Simulation summary

crystal  symmetry  system  functional  remark  result  experimental value
MgZn2O3  I-4m2  biaxial ε∥ = -1%, (110) plane  HSE06@PBE  -  computed band gap 3.2 eV  MgZn2O3 (alloy, P63mc): band gap 3.99 eV (film, optical transmission)
ZnO  R3m  biaxial ε∥ = -2%, (10-10) plane  PBEsol  -  average volume per atom 12 Å3/atom  unstrained ZnO (P63mc): volume 11.90 Å³/atom (293 K, diffraction)
SrScS2  R-3m  -  PET-OMAD-S (machine-learned potential)  -  formation energy per atom -2.0 eV per atom  -
Co6CdCu2Si3  Cmmm  -  PBEsol  -  formation energy per atom -0.3 eV per atom  -
In3GaTe4  -  sheet, +1.5% uniaxial strain along the shortest lattice vector  r2SCAN  -  orientationally averaged effective hole mass (harmonic average) 3.039 mₑ; energy relative to the unstrained structure 1.263 meV/atom; in-plane uniaxial stress (+ tensile, − compressive) 0.696 N/m  -
Co3AgAu3  I4mm  -  PBEsol+DMFT  -  maximum dynamically screened moment of a d shell in the paramagnetic state 1.275 Bohr magnetons; maximum instantaneous local moment of a d shell 1.754 Bohr magnetons; quasiparticle mass enhancement 1/Z 3.975  -
NaAc2RuSe6  Fm-3m  -  MS1  not the ground state  max. atomic spin moment ms 1.334 Bohr magnetons  -
Co5Cu4Ge2Sb  P3m1  -  OFR2  -  magnetization M 0.4 μ_B/atom  -